Relaxed structures from a DFT study of Rh on Y's site in YOF (R-3m)

They can include metastable forms and reference structures, such as a clean host or a free molecule. Learned potentials proposed many of the starting structures, and made any amorphous part.

A periodic cell (F22O22RhY21, charge +4), relaxed in HSE06 with forces of up to 0.32 eV/Å left:
66
Lattice="7.5924 -6.5752 0 -7.5924 -2.1917 6.2998 -1.8981 -7.6711 -6.2998" pbc="T T T"
F -0.264 -8.633 -5.348
Y 3.599 -13.034 -4.837
Y 1.849 -9.827 -4.493
O 1.849 -7.595 -3.973
O 1.968 -14.162 -3.92
O 3.751 -11.061 -3.92
O -0.052 -10.97 -3.926
O -2.098 -7.566 -3.635
O -2.94 -7.096 -2.603
O 5.71 -9.758 -2.357
O -0.044 -13.216 -2.276
O 1.937 -9.817 -2.255
O -0.161 -6.789 -2.167
O -1.773 -9.634 -2.149
Y 0.136 -11.066 -1.707
Y 3.876 -10.773 -1.686
Y -5.819 -7.811 -1.696
Y 2.008 -7.669 -1.696
Y -0.053 -4.302 -1.696
Y -3.936 -10.983 -1.637
Rh -1.537 -7.889 -1.645
F 2.247 -12.245 -1.08
F -1.928 -11.966 -0.762
F 1.782 -5.514 -0.793
F -7.588 -8.82 -0.653
F -3.958 -8.805 -0.669
F 0.066 -8.806 -0.696
F 3.872 -8.707 -0.665
F -1.957 -5.333 -0.703
F 0.007 -2.211 -0.671
F -5.83 -11.948 -0.582
F -1.831 -7.704 0.291
F 0.132 -11.137 0.605
F 3.681 -4.363 0.635
F -1.93 -14.313 0.691
F -5.794 -7.58 0.675
F 1.96 -7.625 0.727
F 5.817 -7.573 0.731
F -0.006 -4.355 0.715
F -3.842 -4.311 0.723
F -3.838 -11.038 0.773
Y -1.899 -12.053 1.724
Y -3.811 -8.784 1.7
Y 0.04 -8.754 1.748
Y -7.526 -8.674 1.652
Y -1.941 -5.422 1.742
Y -0.034 -2.303 1.676
Y 3.798 -8.748 1.773
Y -5.679 -5.472 1.782
Y 1.849 -5.493 1.77
O -1.863 -9.82 2.186
O -3.768 -6.606 2.222
O 1.876 -9.851 2.293
O -0.087 -6.565 2.259
O -7.618 -6.641 2.392
O -1.853 -3.24 2.394
O -3.78 -8.766 3.966
O -0.011 -8.724 3.998
O -5.717 -5.472 3.981
O -1.997 -5.439 4.025
O -3.863 -2.237 3.978
Y -1.877 -9.797 4.486
Y -3.856 -6.579 4.492
Y -0.08 -6.539 4.52
Y -5.75 -3.295 4.53
F -1.97 -7.626 5.557

A periodic cell (F22O22RhY21, charge +4), relaxed in DD-RSH-CAM with forces of up to 0.14 eV/Å left:
66
Lattice="7.5924 -6.5752 0 -7.5924 -2.1917 6.2998 -1.8981 -7.6711 -6.2998" pbc="T T T"
F -0.282 -8.623 -5.308
Y 3.595 -13.038 -4.841
Y 1.859 -9.825 -4.489
O 1.859 -7.588 -3.978
O 1.97 -14.164 -3.919
O 3.755 -11.07 -3.917
O -0.039 -10.977 -3.928
O -2.068 -7.581 -3.585
O -2.914 -7.104 -2.606
O 5.706 -9.746 -2.359
O -0.053 -13.222 -2.275
O 1.944 -9.81 -2.26
O -1.765 -9.631 -2.158
O -0.165 -6.797 -2.165
Y 0.143 -11.067 -1.712
Y 3.876 -10.758 -1.681
Rh -1.527 -7.897 -1.666
Y -5.837 -7.817 -1.694
Y 2.007 -7.669 -1.698
Y -0.056 -4.292 -1.69
Y -3.949 -10.987 -1.632
F 2.254 -12.25 -1.13
F -1.935 -11.968 -0.769
F 1.777 -5.516 -0.816
F 0.071 -8.814 -0.728
F 3.872 -8.701 -0.661
F -1.954 -5.272 -0.682
F 0.015 -2.214 -0.669
F -5.833 -11.93 -0.572
F -7.58 -8.831 -0.645
F -4.005 -8.835 -0.65
F -1.801 -7.72 0.252
F 0.14 -11.153 0.589
F 3.689 -4.374 0.632
F -1.93 -14.332 0.704
F -5.806 -7.561 0.669
F 1.954 -7.622 0.727
F 0.005 -4.354 0.722
F -3.858 -4.309 0.728
F -3.832 -11.047 0.781
F 5.842 -7.563 0.753
Y -7.509 -8.67 1.642
Y -1.898 -12.052 1.729
Y -3.808 -8.785 1.7
Y 0.029 -8.738 1.741
Y -1.949 -5.414 1.745
Y -0.025 -2.321 1.667
Y 3.79 -8.753 1.775
Y -5.687 -5.469 1.792
Y 1.849 -5.497 1.775
O -1.86 -9.816 2.187
O -3.774 -6.608 2.223
O 1.856 -9.845 2.291
O -0.094 -6.556 2.265
O -7.621 -6.645 2.401
O -1.852 -3.24 2.394
O -3.778 -8.772 3.966
O -0.013 -8.718 3.993
O -5.712 -5.466 3.983
O -2.01 -5.439 4.027
O -3.872 -2.239 3.97
Y -1.875 -9.791 4.482
Y -3.86 -6.589 4.491
Y -0.091 -6.535 4.519
Y -5.755 -3.293 4.521
F -1.971 -7.628 5.56

A periodic cell (F22O22RhY21, charge +3, net moment 1 μB), relaxed in DD-RSH-CAM with forces of up to 0.15 eV/Å left:
66
Lattice="7.5924 -6.5752 0 -7.5924 -2.1917 6.2998 -1.8981 -7.6711 -6.2998" pbc="T T T"
F -0.077 -8.772 -5.541
Y 3.721 -13.119 -4.808
Y -1.895 -9.88 -4.634
Y 1.861 -9.87 -4.505
O 3.813 -11.168 -3.874
O -1.983 -7.596 -3.913
O 1.809 -7.625 -3.942
O 2.065 -14.147 -3.838
O -0.058 -10.917 -3.847
O 5.694 -9.744 -2.368
O -0.018 -13.208 -2.257
O 2.003 -9.856 -2.324
O -1.821 -9.424 -2.203
O -0.316 -6.861 -2.187
Rh -1.864 -7.681 -1.985
O -3.369 -6.832 -1.88
Y -3.957 -11.022 -1.66
Y 3.881 -10.803 -1.67
Y 1.98 -7.731 -1.674
Y -0.026 -4.263 -1.683
Y 0.167 -11.01 -1.644
Y -5.816 -7.806 -1.647
F 2.095 -12.138 -0.896
F -1.936 -11.833 -0.904
F 1.728 -5.552 -0.928
F -5.747 -12.027 -0.661
F -7.603 -8.824 -0.654
F 3.815 -8.751 -0.674
F -0.01 -2.182 -0.703
F -4.098 -8.995 -0.565
F -1.859 -5.128 -0.601
F 0.404 -9.011 -0.525
F -1.779 -7.723 0.089
F -1.911 -14.18 0.591
F 0.032 -11.276 0.67
F -5.803 -7.6 0.697
F 5.732 -7.643 0.663
F 3.672 -4.406 0.661
F 0.127 -4.303 0.733
F -3.829 -11.142 0.834
F 2.068 -7.505 0.778
F -3.824 -4.322 0.769
Y -1.889 -12.077 1.747
Y -7.582 -8.751 1.65
Y -3.83 -8.804 1.712
Y 0.005 -8.723 1.681
Y -1.911 -5.417 1.724
Y 3.798 -8.742 1.77
Y -5.691 -5.491 1.764
Y 1.887 -5.451 1.825
O -1.878 -9.801 2.18
O 1.842 -9.847 2.248
O -3.757 -6.626 2.213
O -0.059 -6.541 2.243
O -7.625 -6.716 2.438
O -1.815 -3.224 2.395
O -3.795 -8.796 3.979
O -0.017 -8.71 3.981
O -5.699 -5.453 3.965
O -1.984 -5.474 3.995
O -3.889 -2.232 3.958
Y -1.883 -9.79 4.47
Y -3.848 -6.601 4.484
Y -0.069 -6.539 4.499
Y -5.756 -3.285 4.502
F -1.955 -7.634 5.572

A periodic cell (F22O22RhY21, charge +2), relaxed in DD-RSH-CAM with forces of up to 0.23 eV/Å left:
66
Lattice="7.5924 -6.5752 0 -7.5924 -2.1917 6.2998 -1.8981 -7.6711 -6.2998" pbc="T T T"
F -0.045 -8.79 -5.575
Y 3.761 -13.146 -4.651
Y -1.889 -9.884 -4.617
Y 1.883 -9.872 -4.519
O -1.911 -7.644 -3.969
O 1.989 -14.178 -3.889
O 3.794 -11.09 -3.928
O -0.051 -10.918 -3.854
O 1.827 -7.625 -3.945
O 5.693 -9.764 -2.371
O -0.008 -13.199 -2.256
O 1.99 -9.867 -2.32
O -1.898 -9.456 -2.208
O -3.449 -6.772 -2.169
O -0.329 -6.797 -2.192
Rh -1.893 -7.67 -2.041
Y 5.702 -7.615 -1.797
Y -3.918 -10.999 -1.682
Y 0.139 -10.994 -1.653
Y 3.881 -10.888 -1.698
Y -5.735 -7.768 -1.673
Y 1.966 -7.735 -1.684
Y -0.03 -4.296 -1.684
F 2.048 -12.111 -0.867
F -1.926 -11.867 -0.869
F 1.756 -5.55 -0.907
F -5.715 -12.024 -0.672
F -7.567 -8.812 -0.658
F 3.811 -8.785 -0.68
F -0.02 -2.193 -0.695
F -4.114 -8.99 -0.563
F -1.865 -5.097 -0.58
F 0.341 -8.982 -0.547
F -1.886 -7.661 0.137
F -1.88 -14.186 0.624
F 0.028 -11.226 0.688
F 5.716 -7.66 0.691
F -5.78 -7.588 0.707
F 2.03 -7.54 0.75
F 3.673 -4.391 0.684
F 0.141 -4.323 0.732
F -3.811 -11.101 0.813
F -3.846 -4.349 0.778
Y -1.894 -12.066 1.743
Y -7.573 -8.753 1.664
Y -3.815 -8.788 1.703
Y 0.006 -8.73 1.684
Y -1.915 -5.448 1.714
Y 3.794 -8.754 1.752
Y -5.693 -5.491 1.779
Y 1.896 -5.465 1.823
O -1.874 -9.794 2.2
O 1.843 -9.844 2.264
O -3.761 -6.624 2.255
O -0.054 -6.561 2.257
O -7.605 -6.692 2.428
O -1.821 -3.256 2.371
O -3.864 -2.226 3.947
O -3.784 -8.794 3.996
O -0.019 -8.72 4.001
O -5.692 -5.452 3.988
O -1.958 -5.487 4.006
Y -3.828 -6.599 4.527
Y -0.05 -6.548 4.528
Y -5.738 -3.276 4.519
F -1.938 -7.643 5.645

A periodic cell (F22O22RhY21, charge +1, net moment 1 μB), relaxed in DD-RSH-CAM:
66
Lattice="7.5924 -6.5752 0 -7.5924 -2.1917 6.2998 -1.8981 -7.6711 -6.2998" pbc="T T T"
F -0.055 -8.769 -5.564
Y 3.743 -13.15 -4.591
Y -1.892 -9.838 -4.576
Y 1.9 -9.869 -4.537
O 1.924 -14.206 -3.956
O -1.913 -7.564 -3.954
O 1.897 -7.65 -4
O 3.798 -11.064 -3.941
O -0.059 -10.924 -3.902
O -0.005 -13.175 -2.274
O 1.972 -9.877 -2.339
O 5.693 -9.804 -2.337
O -1.865 -9.427 -2.251
O -0.127 -6.854 -2.231
O -3.678 -6.771 -2.21
Rh -1.9 -7.571 -2.014
Y 5.694 -7.636 -1.778
Y -3.889 -10.953 -1.701
Y 3.846 -10.955 -1.714
Y 0.086 -10.945 -1.684
Y -5.709 -7.733 -1.703
Y 1.933 -7.733 -1.709
Y -0.014 -4.351 -1.69
F -1.919 -11.867 -0.889
F 1.969 -12.046 -0.767
F 1.81 -5.508 -0.796
F -5.713 -12.003 -0.681
F -7.574 -8.806 -0.663
F 3.81 -8.794 -0.678
F -1.869 -5.286 -0.701
F -0.006 -2.204 -0.693
F -4.112 -8.995 -0.552
F 0.351 -9.007 -0.523
F -1.887 -7.683 0.26
F -1.873 -14.16 0.623
F -0.017 -11.188 0.722
F 5.73 -7.652 0.704
F -5.768 -7.59 0.711
F 1.989 -7.573 0.739
F 3.708 -4.363 0.693
F 0.047 -4.338 0.73
F -3.775 -11.113 0.779
F -3.789 -4.365 0.753
Y -7.547 -8.768 1.707
Y -3.788 -8.777 1.696
Y 3.781 -8.752 1.74
Y -0.008 -8.743 1.689
Y -1.904 -5.454 1.719
Y -1.893 -12.077 1.765
Y -5.7 -5.494 1.764
Y 1.884 -5.467 1.79
O -1.882 -9.817 2.24
O 1.852 -9.859 2.261
O -3.762 -6.61 2.262
O -0.047 -6.57 2.266
O -7.595 -6.682 2.42
O -1.828 -3.247 2.364
O -3.86 -2.214 3.94
O -3.787 -8.78 4.005
O -0.017 -8.734 4.005
O -5.688 -5.467 3.991
O -1.942 -5.476 4.001
Y -3.81 -6.592 4.532
Y -0.029 -6.549 4.539
Y -5.731 -3.279 4.522
F -1.926 -7.645 5.649

A periodic cell (F22O22RhY21, net moment 2 μB), relaxed in DD-RSH-CAM:
66
Lattice="7.5924 -6.5752 0 -7.5924 -2.1917 6.2998 -1.8981 -7.6711 -6.2998" pbc="T T T"
F -0.052 -8.76 -5.576
Y 3.776 -13.148 -4.545
Y -1.889 -9.894 -4.541
Y 1.906 -9.868 -4.546
O 1.931 -14.221 -3.962
O 3.801 -11.014 -3.984
O 0.001 -10.944 -3.953
O 1.884 -7.654 -3.999
O -1.899 -7.669 -3.907
O 5.687 -9.808 -2.352
O -0.012 -13.167 -2.298
O 1.946 -9.863 -2.328
O -1.899 -9.763 -2.261
O -0.092 -6.646 -2.259
O -3.691 -6.639 -2.247
Rh -1.897 -7.677 -1.958
Y 5.69 -7.647 -1.767
Y 3.832 -10.961 -1.73
Y -3.817 -10.944 -1.731
Y 0.027 -10.938 -1.716
Y -5.68 -7.7 -1.717
Y 1.894 -7.691 -1.727
Y -0.024 -4.385 -1.722
F 1.866 -5.483 -0.752
F 1.927 -12.055 -0.748
F -5.709 -12.03 -0.68
F -1.912 -12.036 -0.732
F -7.572 -8.782 -0.679
F 3.811 -8.77 -0.677
F -0.009 -2.213 -0.692
F -4.048 -8.919 -0.597
F 0.254 -8.918 -0.588
F -1.886 -5.175 -0.597
F -1.894 -7.667 0.326
F -1.885 -14.275 0.694
F -0.011 -11.076 0.713
F -3.789 -11.042 0.746
F -5.753 -7.609 0.722
F 1.969 -7.597 0.729
F 5.736 -7.645 0.709
F -3.858 -4.364 0.743
F 0.083 -4.36 0.742
F 3.756 -4.383 0.694
Y -1.9 -12.055 1.738
Y -3.803 -8.768 1.696
Y -0.005 -8.754 1.687
Y 3.784 -8.765 1.74
Y -5.705 -5.479 1.749
Y -1.906 -5.467 1.704
Y -7.57 -8.753 1.753
Y 1.9 -5.476 1.767
O -1.895 -9.806 2.244
O 1.857 -9.85 2.282
O -3.765 -6.6 2.265
O -0.041 -6.586 2.269
O -1.878 -3.281 2.304
O -7.606 -6.612 2.351
O -3.795 -8.773 3.995
O -0.015 -8.753 4.007
O -5.686 -5.47 3.981
O -1.917 -5.474 3.997
O -3.831 -2.212 3.955
Y -3.801 -6.581 4.537
Y -0.019 -6.568 4.543
Y -5.717 -3.28 4.541
F -1.917 -7.653 5.629

A periodic cell (F22O22RhY21, charge -1, net moment 1 μB), relaxed in DD-RSH-CAM:
66
Lattice="7.5924 -6.5752 0 -7.5924 -2.1917 6.2998 -1.8981 -7.6711 -6.2998" pbc="T T T"
F -0.007 -8.782 -5.622
Y -1.903 -9.891 -4.602
Y 3.761 -13.135 -4.496
Y 1.901 -9.853 -4.546
O 0.019 -10.969 -3.994
O 3.801 -10.919 -4.018
O -1.899 -7.666 -4.048
O 1.912 -7.663 -4.027
O -4.047 -6.439 -2.363
O 0.001 -13.153 -2.286
O -1.896 -9.923 -2.346
O 1.902 -9.849 -2.28
O 5.685 -9.831 -2.314
O 0.052 -6.554 -2.342
Rh -1.191 -8.084 -2.22
Y 1.943 -7.668 -1.757
Y 0.035 -10.994 -1.74
Y 3.804 -10.99 -1.73
Y -3.829 -10.925 -1.742
Y -5.67 -7.675 -1.742
Y 5.673 -7.651 -1.743
Y -0.06 -4.381 -1.73
F -5.706 -12.042 -0.69
F -1.897 -12.05 -0.713
F -7.61 -8.783 -0.683
F 3.795 -8.728 -0.685
F 1.896 -5.484 -0.697
F -0.031 -2.185 -0.689
F 1.827 -12.014 -0.62
F -3.992 -8.863 -0.618
F -0.039 -8.764 -0.616
F -1.906 -5.26 -0.596
F -1.902 -14.241 0.679
F -3.784 -10.993 0.687
F -0.051 -10.943 0.708
F 1.862 -7.677 0.668
F 5.697 -7.659 0.689
F -5.751 -7.627 0.713
F -3.87 -4.355 0.721
F 0.053 -4.358 0.708
F 3.787 -4.376 0.7
F -1.927 -7.638 0.91
Y -1.92 -12.036 1.743
Y 3.766 -8.777 1.732
Y -7.577 -8.745 1.693
Y -3.786 -8.731 1.697
Y -1.928 -5.488 1.723
Y 1.9 -5.485 1.75
Y -0.058 -8.731 1.752
Y -5.74 -5.457 1.762
O -1.926 -9.863 2.311
O 1.844 -9.846 2.305
O -7.624 -6.574 2.307
O 3.757 -6.618 2.264
O -3.856 -6.537 2.317
O 0.009 -6.538 2.318
O -1.907 -3.276 2.277
O -3.805 -8.747 3.995
O -0.03 -8.745 4.015
O -5.738 -5.463 4.027
O -1.923 -5.462 4.004
O -3.831 -2.219 3.968
Y -5.722 -3.276 4.547
Y -3.819 -6.554 4.556
Y -0.026 -6.551 4.561
F -1.925 -7.649 5.6

A periodic cell (F22O22RhY21, charge -2), relaxed in DD-RSH-CAM:
66
Lattice="7.5924 -6.5752 0 -7.5924 -2.1917 6.2998 -1.8981 -7.6711 -6.2998" pbc="T T T"
F 0.018 -8.793 -5.64
Y -1.883 -9.87 -4.551
Y 3.777 -13.145 -4.485
Y 1.903 -9.854 -4.544
O -1.901 -7.672 -4.095
O 0.044 -10.991 -4.017
O 3.815 -10.924 -4.019
O 1.941 -7.669 -4.045
O -4.078 -6.427 -2.36
O -0.008 -13.15 -2.288
O -1.937 -10.023 -2.34
O 1.93 -9.864 -2.295
O 5.676 -9.819 -2.31
Rh -1.027 -8.177 -2.327
O 0.115 -6.463 -2.332
Y 0.012 -10.95 -1.766
Y 1.891 -7.671 -1.781
Y 3.8 -10.986 -1.73
Y -3.83 -10.924 -1.745
Y -5.686 -7.668 -1.733
Y 5.661 -7.65 -1.738
Y -0.062 -4.375 -1.723
F -5.708 -12.056 -0.695
F -1.898 -12.085 -0.682
F -7.62 -8.783 -0.682
F 3.786 -8.727 -0.68
F 1.926 -5.457 -0.66
F -0.033 -2.167 -0.681
F 1.81 -12.01 -0.611
F -4.027 -8.867 -0.603
F 0.02 -8.787 -0.626
F -1.918 -5.231 -0.579
F -1.906 -14.245 0.686
F -3.779 -10.999 0.68
F -0.063 -10.928 0.71
F 1.86 -7.667 0.677
F 5.671 -7.66 0.686
F -5.764 -7.618 0.725
F -3.893 -4.355 0.72
F 0.046 -4.357 0.721
F 3.819 -4.381 0.7
F -1.924 -7.634 0.918
Y -1.921 -12.035 1.739
Y -7.589 -8.771 1.749
Y 3.758 -8.775 1.729
Y -3.791 -8.726 1.697
Y -0.064 -8.728 1.745
Y -1.927 -5.478 1.722
Y 1.904 -5.485 1.749
Y -5.756 -5.456 1.759
O -1.933 -9.856 2.312
O 1.832 -9.844 2.304
O 3.755 -6.621 2.271
O -7.638 -6.546 2.3
O -3.86 -6.531 2.314
O 0.007 -6.539 2.319
O -1.939 -3.278 2.266
O -3.811 -8.74 3.996
O -0.035 -8.744 4.009
O -5.736 -5.458 4.026
O -1.921 -5.469 4.002
O -3.848 -2.216 3.969
Y -3.822 -6.557 4.558
Y -0.02 -6.546 4.567
Y -5.73 -3.274 4.554
F -1.919 -7.654 5.593

A periodic cell (F22O22RhY21, charge -3, net moment 1 μB), relaxed in DD-RSH-CAM:
66
Lattice="7.5924 -6.5752 0 -7.5924 -2.1917 6.2998 -1.8981 -7.6711 -6.2998" pbc="T T T"
F 0.133 -8.844 -5.687
Y 1.962 -9.878 -4.576
Y 3.831 -13.207 -4.513
Y -1.902 -9.836 -4.544
O -1.806 -7.646 -4.4
O 0.08 -10.95 -4.02
O 3.858 -10.975 -4.002
O 1.958 -7.702 -4.036
O -1.842 -10.091 -2.364
Rh -2.717 -8.155 -2.356
O 0.27 -6.424 -2.373
O 0.019 -13.146 -2.289
O 1.947 -9.86 -2.342
O 5.697 -9.816 -2.307
O -3.976 -6.443 -2.303
Y -3.784 -10.904 -1.799
Y -5.646 -7.715 -1.77
Y 3.826 -10.955 -1.734
Y 0.046 -10.936 -1.747
Y 1.88 -7.669 -1.746
Y 5.7 -7.658 -1.742
Y -0.009 -4.409 -1.729
F -5.619 -12.078 -0.732
F -1.896 -12.059 -0.706
F -7.574 -8.783 -0.707
F 3.78 -8.784 -0.691
F -0.013 -2.15 -0.687
F 1.858 -11.989 -0.632
F 0.21 -8.872 -0.61
F 1.969 -5.423 -0.624
F -1.882 -5.235 -0.59
F -4.13 -8.956 -0.453
F -1.841 -14.143 0.638
F 5.612 -7.702 0.627
F -3.736 -11.048 0.722
F -0.052 -10.974 0.717
F -5.762 -7.573 0.738
F 1.923 -7.629 0.696
F -3.865 -4.381 0.725
F 3.861 -4.372 0.686
F 0.071 -4.35 0.715
F -1.916 -7.662 0.894
Y -1.897 -12.049 1.735
Y 3.801 -8.759 1.739
Y -0.024 -8.732 1.699
Y -1.899 -5.499 1.711
Y -7.545 -8.734 1.773
Y -3.775 -8.748 1.762
Y -5.728 -5.456 1.756
Y 1.925 -5.449 1.754
O -1.935 -3.336 2.236
O -1.9 -9.853 2.312
O 1.846 -9.849 2.28
O -3.832 -6.551 2.324
O 3.753 -6.583 2.266
O -7.616 -6.511 2.316
O 0.038 -6.548 2.292
O -3.776 -8.747 4.033
O -0.009 -8.739 3.998
O -5.693 -5.452 4.026
O -1.88 -5.501 3.979
O -3.867 -2.243 3.952
Y -3.785 -6.552 4.564
Y 0.018 -6.54 4.562
Y -5.719 -3.275 4.556
F -1.866 -7.657 5.618

A periodic cell (F22O22RhY21, charge -4), relaxed in DD-RSH-CAM:
66
Lattice="7.5924 -6.5752 0 -7.5924 -2.1917 6.2998 -1.8981 -7.6711 -6.2998" pbc="T T T"
F 0.169 -8.955 -5.765
O -1.88 -7.89 -4.661
Y -1.869 -9.996 -4.612
Y 1.942 -9.909 -4.602
Y 3.937 -13.208 -4.508
Y -0.125 -6.606 -4.512
O 3.801 -10.965 -4.089
O 1.91 -7.72 -4.061
O 0.106 -11.027 -4.046
O -1.871 -10.176 -2.45
O 5.67 -9.708 -2.45
O 1.918 -9.902 -2.38
O 0.01 -13.206 -2.323
O -3.95 -6.552 -2.31
Rh -1.892 -6.588 -2.267
O 0.166 -6.551 -2.325
Y -3.754 -10.965 -1.799
Y 0.02 -10.964 -1.793
Y 3.93 -11.004 -1.795
Y 1.889 -7.736 -1.796
Y 5.679 -7.656 -1.779
Y -0.183 -4.439 -1.778
Y -5.671 -7.724 -1.749
F -5.593 -12.155 -0.775
F -1.907 -12.111 -0.726
F 1.822 -12.09 -0.682
F -7.599 -8.825 -0.723
F 3.712 -8.842 -0.747
F 2.004 -5.528 -0.697
F -0.031 -2.223 -0.75
F -3.996 -8.926 -0.643
F 0.205 -8.915 -0.63
F -1.914 -4.356 -0.253
F -1.875 -14.201 0.586
F 5.497 -7.766 0.552
F -3.766 -11.02 0.658
F -0.054 -11.012 0.677
F -5.735 -7.667 0.696
F 1.935 -7.67 0.696
F 0.202 -4.472 0.714
F 3.84 -4.449 0.658
F -1.919 -7.61 0.823
F -4.003 -4.438 0.76
Y -1.907 -12.102 1.695
Y -3.808 -8.777 1.668
Y -0.051 -8.763 1.659
Y 3.768 -8.822 1.696
Y -5.749 -5.504 1.74
Y -1.913 -5.511 1.707
Y 1.977 -5.525 1.725
O -1.916 -9.825 2.21
O 1.811 -9.871 2.277
O 3.824 -6.655 2.296
O -7.6 -6.551 2.252
O -3.833 -6.596 2.292
O 0.032 -6.593 2.268
O -1.959 -3.325 2.263
O -1.878 -5.531 3.937
O -3.84 -2.264 3.947
O -3.793 -8.795 3.958
O -0.024 -8.777 3.969
O -5.692 -5.491 3.988
Y -3.819 -6.605 4.529
Y 0.009 -6.594 4.514
Y -5.725 -3.324 4.528
F -1.887 -7.67 5.556

A periodic cell (F22O22RhY21, charge +4, net moment 2 μB), relaxed in DD-RSH-CAM with forces of up to 0.13 eV/Å left:
66
Lattice="7.5924 -6.5752 0 -7.5924 -2.1917 6.2998 -1.8981 -7.6711 -6.2998" pbc="T T T"
F -0.165 -8.704 -5.485
Y 3.566 -13.017 -4.803
Y 1.832 -9.8 -4.492
O 1.843 -7.58 -3.98
O 1.947 -14.174 -3.898
O 3.741 -11.041 -3.899
O -0.126 -10.915 -3.871
O -1.706 -7.958 -3.573
O -2.699 -7.304 -2.886
O 5.691 -9.718 -2.372
O -0.052 -13.21 -2.268
O 1.926 -9.781 -2.256
O -0.131 -6.628 -2.125
Y 0.193 -11.107 -1.698
Y 3.865 -10.7 -1.669
O -1.908 -9.771 -1.733
Rh -1.398 -7.909 -1.654
Y -5.853 -7.837 -1.673
Y 1.997 -7.604 -1.701
Y -0.081 -4.331 -1.746
Y -3.992 -11.022 -1.631
F 2.277 -12.256 -1.2
F 1.867 -5.48 -0.772
F -7.614 -8.809 -0.662
F 0.137 -8.765 -0.696
F -2.011 -5.195 -0.678
F -0.037 -2.22 -0.732
F -1.954 -12.124 -0.646
F -5.818 -12.007 -0.622
F -4.069 -8.808 -0.626
F 3.882 -8.644 -0.641
F -1.76 -7.604 0.293
F 0.149 -11.101 0.569
F 1.949 -7.598 0.748
F -5.847 -7.525 0.659
F 0.025 -4.395 0.657
F -3.901 -4.28 0.729
F 3.657 -4.326 0.721
F -1.959 -14.496 0.81
F -3.871 -11.037 0.764
F 5.902 -7.491 0.777
Y -0.032 -2.353 1.485
Y -1.929 -12.043 1.724
Y -3.82 -8.759 1.674
Y -7.527 -8.68 1.657
Y 0.021 -8.716 1.743
Y -1.95 -5.436 1.71
Y 3.773 -8.744 1.787
Y -5.709 -5.454 1.792
Y 1.838 -5.491 1.782
O -1.878 -9.799 2.158
O -3.792 -6.587 2.211
O 1.846 -9.826 2.301
O -7.652 -6.615 2.344
O -0.085 -6.538 2.284
O -1.82 -3.209 2.372
O -3.784 -8.749 3.938
O -0.037 -8.71 3.995
O -5.744 -5.467 3.971
O -2.013 -5.442 3.995
O -3.886 -2.264 3.98
Y -1.897 -9.767 4.455
Y -3.873 -6.569 4.482
Y -0.103 -6.534 4.524
Y -5.775 -3.293 4.529
F -2.019 -7.588 5.578

A periodic cell (F22O22RhY21, charge +4, net moment 2 μB), relaxed in HSE06 with forces of up to 0.16 eV/Å left:
66
Lattice="7.5924 -6.5752 0 -7.5924 -2.1917 6.2998 -1.8981 -7.6711 -6.2998" pbc="T T T"
F -0.154 -8.706 -5.496
Y 3.564 -13.013 -4.813
Y 1.83 -9.803 -4.491
O 1.834 -7.571 -3.97
O 1.958 -14.164 -3.895
O 3.742 -11.047 -3.898
O -0.107 -10.925 -3.889
O -1.688 -7.904 -3.646
O -2.686 -7.312 -2.889
O 5.691 -9.726 -2.365
O -0.064 -13.203 -2.275
O 1.92 -9.781 -2.26
O -0.174 -6.63 -2.061
O -1.917 -9.713 -1.791
Y 0.147 -11.088 -1.698
Y 3.856 -10.709 -1.669
Rh -1.391 -7.975 -1.669
Y -5.85 -7.824 -1.682
Y 2.015 -7.611 -1.705
Y -0.083 -4.319 -1.726
Y -3.952 -10.993 -1.638
F 2.261 -12.247 -1.17
F 1.845 -5.484 -0.777
F -1.953 -12.098 -0.67
F -7.619 -8.796 -0.662
F 0.162 -8.81 -0.678
F -2.025 -5.228 -0.677
F -0.038 -2.219 -0.703
F -5.802 -12.009 -0.623
F -4.079 -8.781 -0.634
F 3.886 -8.645 -0.64
F -1.789 -7.676 0.28
F 0.131 -11.119 0.591
F 1.958 -7.597 0.744
F -5.836 -7.515 0.665
F 0.016 -4.405 0.673
F -3.911 -4.283 0.724
F 3.652 -4.331 0.696
F -1.96 -14.467 0.793
F -3.865 -11.025 0.771
F 5.889 -7.498 0.779
Y -0.033 -2.352 1.541
Y -7.518 -8.669 1.63
Y -1.924 -12.042 1.726
Y -3.808 -8.761 1.669
Y -1.955 -5.431 1.712
Y 0.022 -8.732 1.751
Y 3.777 -8.744 1.788
Y -5.703 -5.451 1.792
Y 1.839 -5.491 1.781
O -1.875 -9.805 2.176
O -3.787 -6.587 2.212
O 1.852 -9.83 2.305
O -0.093 -6.554 2.271
O -7.655 -6.63 2.364
O -1.839 -3.219 2.361
O -3.781 -8.745 3.94
O -0.028 -8.715 4.006
O -5.743 -5.465 3.978
O -2.001 -5.43 3.992
O -3.877 -2.257 3.982
Y -1.891 -9.771 4.469
Y -3.867 -6.555 4.485
Y -0.105 -6.534 4.521
Y -5.764 -3.295 4.54
F -2.013 -7.589 5.567
